Task: estimate the DFT-PBE result for the (010) surface of CaC2-II in C2/c (4.1 Å film).
Answer: conduction band minimum below the vacuum level 2.47 eV

Task: estimate the HSE06@PBE result for a sheet of Sb2S3 in R-3m (2 layers).
Answer: conduction band minimum below the vacuum level 4.93 eV

Q: What does DFT-r2SCAN give for CuLi2O2 (0 1 0) in Immm (3.7 Å slab)?
A: The conduction band minimum below the vacuum level is 2.40 eV.

Task: estimate the DFT-PBE result for a nanosheet of alpha-GeSe (2-layer).
Answer: conduction band minimum below the vacuum level 3.49 eV
Experiment gives GeSe (Pnma) an electron affinity of 4.27 eV (ionisation energy less the band gap).

Q: What does RPBE give for chalcopyrite SnBeAs2 (1 1 0) (4.0 Å slab)?
A: The conduction band minimum below the vacuum level is 4.05 eV.

Task: estimate the HSE03 result for BiSb3S2Te4 (0 1 0) in Cm (6.3 Å slab) (remark: doubtful: the cells may differ in a second way, such as a distortion that only some of them made, so their differences needn't come from the stated change).
Answer: conduction band minimum below the vacuum level 4.44 eV

Task: estimate the PBE0@PBE result for SnMg2O4 (0 1 0) in Pbam (4.9 Å slab).
Answer: conduction band minimum below the vacuum level 2.61 eV

Q: What does r2SCAN+D3(BJ) give for a nanosheet of Sb2Se2Te in R3m (3-layer) (remark: doubtful)?
A: The conduction band minimum below the vacuum level is 5.33 eV.

Task: estimate the DFT-HSE06 result for the (11-20) surface of B2NP in R3m (7.2 Å film).
Answer: conduction band minimum below the vacuum level 4.41 eV

Q: What does DFT (LDA) give for Sr2H3I (11-20) in P-3m1 (4.2 Å slab)?
A: The conduction band minimum below the vacuum level is 1.91 eV.

Task: estimate the DFT-PBEsol result for the (100) surface of Mg3SSe2 in I-4m2 (8.3 Å film).
Answer: conduction band minimum below the vacuum level 3.44 eV

Q: What does DFT-PBE give for rocksalt ScN (0 0 1) (11.2 Å slab)?
A: The conduction band minimum below the vacuum level is 3.52 eV.